Computed values

Q: What does the RPA on formation and cohesion (on r²SCAN's orbitals) give for rock-salt thorium mononitride?
A: The ΔE_f^RPA is -1.50 eV atom⁻¹.
In experiments on it, the formation enthalpy is -389 kJ/mol (NaCl type).

Task: estimate the the RPA on formation and cohesion (on r²SCAN's orbitals) result for Ag2Sr (space group Imma).
Answer: ΔE_f^RPA -0.25 eV atom⁻¹ and cohesive energy in the random-phase approximation 2.59 eV atom⁻¹

Q: What does the RPA on formation and cohesion (on r²SCAN's orbitals) give for CaCu5-type Cu5Sr (space group P6/mmm)?
A: The ΔE_f^RPA is -0.07 eV atom⁻¹ and the cohesive energy in the random-phase approximation is 3.04 eV atom⁻¹.

Q: What does the RPA on formation and cohesion (on r²SCAN's orbitals) give for TiTeS (space group P3m1) (remark: from hcp Ti)?
A: The ΔE_f^RPA is -1.10 eV atom⁻¹.

Task: estimate the the RPA on formation and cohesion (on r²SCAN's orbitals) result for Sc2SbS (space group Pnma).
Answer: ΔE_f^RPA -1.57 eV atom⁻¹ and cohesive energy in the random-phase approximation 4.91 eV atom⁻¹

Task: estimate the the RPA on formation and cohesion (on r²SCAN's orbitals) result for β-Nb2N (space group P-31m).
Answer: ΔE_f^RPA -0.98 eV atom⁻¹ and cohesive energy in the random-phase approximation 7.22 eV atom⁻¹
In the lab, it shows a formation enthalpy of -255.6 kJ/mol (298.15 K, combustion bomb calorimetry).

Q: What does the RPA on formation and cohesion (on r²SCAN's orbitals) give for alpha-Ta2C (space group P-3m1)?
A: The ΔE_f^RPA is -0.70 eV atom⁻¹ and the cohesive energy in the random-phase approximation is 8.45 eV atom⁻¹.
Measurements on it find a formation enthalpy of -197.5 kJ/mol (298 K). Measurements on Ta2C (hexagonal) find a cohesive energy of 8.58 eV per atom (atomization energy from thermochemical data at 298 K).

Q: What does the RPA on formation and cohesion (on r²SCAN's orbitals) give for Al3BaSi (space group I4mm)?
A: The ΔE_f^RPA is -0.31 eV atom⁻¹ and the cohesive energy in the random-phase approximation is 3.49 eV atom⁻¹.

Task: estimate the the RPA on formation and cohesion (on r²SCAN's orbitals) result for ScGe (scandium monogermanide) (space group Cmcm).
Answer: ΔE_f^RPA -0.83 eV atom⁻¹ and cohesive energy in the random-phase approximation 4.73 eV atom⁻¹

Q: What does the RPA on formation and cohesion (on r²SCAN's orbitals) give for CoCaC (space group P21/c) (remark: from ferromagnetic hcp Co)?
A: The ΔE_f^RPA is -0.06 eV atom⁻¹.